* Be3As2 in P-3m1: r2SCANh cell volume per atom 13.7 A^3/atom
* CaFe2O4-type CaGa<sub>2</sub>O<sub>4</sub>: r2SCAN+rVV10 cell volume per atom 10.2 A^3/atom [observed: CaGa2O4 (P21/c): volume 13.29 Å³/atom (diffraction)]
* LiGeF3 in R3m: r2SCAN+rVV10 cell volume per atom 12.9 A^3/atom
* MnAl3 in Pm-3m: DFT (r2SCAN) cell volume per atom 14.8 A^3/atom
* CsCuSe2 in Pmmm: DFT (r2SCAN) cell volume per atom 31.8 A^3/atom
* Y<sub>2</sub>Sc<sub>2</sub>Ga<sub>2</sub>O in I4/mmm, tetragonal: DFT (r2SCAN) cell volume per atom 20.3 A^3/atom
* KTbSe<sub>4</sub> in P4/nbm, tetragonal: DFT (r2SCAN) cell volume per atom 27.1 A^3/atom
* Ca<sub>4</sub>TiN<sub>4</sub> in P-1, triclinic: HSE06+D3 cell volume per atom 15.0 A^3/atom [observed: volume 15.77 Å³/atom (diffraction)]
* tetragonal YOF in P4/nmm: DFT (r2SCAN) cell volume per atom 13.3 A^3/atom [observed: YOF (R-3m): volume 13.10 Å³/atom (diffraction)]
* Cr<sub>4</sub>Ga<sub>2</sub>CN in P-3m1, trigonal: DFT (r2SCAN) cell volume per atom 11.6 A^3/atom
* Ag<sub>2</sub>HgSnTeS<sub>3</sub> in P1, triclinic: HSEsol cell volume per atom 25.9 A^3/atom
* ZnSnNb<sub>2</sub>O<sub>8</sub> in C2/c, monoclinic: DFT (r2SCAN) cell volume per atom 11.4 A^3/atom
* Ti<sub>4</sub>CN<sub>3</sub> in Cmmm, orthorhombic: DFT (r2SCAN) cell volume per atom 9.6 A^3/atom
* Ni2MnTe3 in P21/m: r2SCAN+rVV10 cell volume per atom 22.0 A^3/atom
* SrY<sub>2</sub>Cu<sub>2</sub>O<sub>6</sub> in I4/mmm, tetragonal: r2SCAN+U cell volume per atom 12.4 A^3/atom
* Hf4GaGe in I422: DFT (r2SCAN) cell volume per atom 19.4 A^3/atom
* Ba<sub>2</sub>SrMoO<sub>6</sub> in P2<sub>1</sub>/c, monoclinic: r2SCANh cell volume per atom 15.7 A^3/atom
* LiTi<sub>2</sub>O<sub>4</sub> in C2/m, monoclinic: DFT (r2SCAN) cell volume per atom 10.6 A^3/atom [observed: LiTi2O4 (Fd-3m): volume 10.55 Å³/atom (diffraction)]
* Tb<sub>4</sub>Fe<sub>29</sub>Si<sub>5</sub> in C2/m, monoclinic: DFT (r2SCAN) cell volume per atom 13.5 A^3/atom
* Sb3OTe3 in P63/m: r2SCAN+rVV10 cell volume per atom 30.2 A^3/atom
* ZrPtGe in Pnma, orthorhombic: HSEsol cell volume per atom 16.6 A^3/atom [observed: volume 16.91 Å³/atom (295 K, diffraction)]
* TlCrTeO<sub>6</sub> in P-31c, trigonal: r2SCAN+U cell volume per atom 12.1 A^3/atom
* HoAlGe in Cmcm, orthorhombic: rev-vdW-DF2 cell volume per atom 19.9 A^3/atom
* HoGeSi in Cmcm: DFT (r2SCAN) cell volume per atom 20.4 A^3/atom